According to r2SCAN+rVV10, rhombohedral Bi₂Te₃ (R3̄m) (-1.5% axial strain in the [112̄0] direction) has an energy relative to the unstrained structure of 1.275 meV/atom and a uniaxial stress σ (positive in tension) of -0.783 GPa.
At the HSE06 level, LuTeF (R-3m) shows an average volume per atom of 23.4 Å^3/atom.
At the SCAN+rVV10 level, AgBaBiS₂Se (Pm) shows a conduction-band effective mass of 0.35 m_0.
At the optB88-vdW level, hexagonal-diamond Ge (P6₃/mmc) (+1% axial strain in the [11̄00] direction) shows an average volume per atom of 24.5 Å^3/atom. Measurements on unstrained Ge (Fd-3m) find a volume of 22.63 Å³/atom (298 K, diffraction).